Simulation summary

wolframite-type MgWO4 (P2/c), -3% biaxial strain in the (010) plane
functional: HSE06@PBE
computed direct gap E_g,dir: 5.076 eV
lab value: MgWO4 (P2/c): optical gap 4.17 eV (at an unstated temperature, by ultraviolet–visible spectroscopy, on a sample made by solid-state reaction)

Al2PCl (P3m1)
functional: revTPSS
computed direct gap E_g,dir: 0.791 eV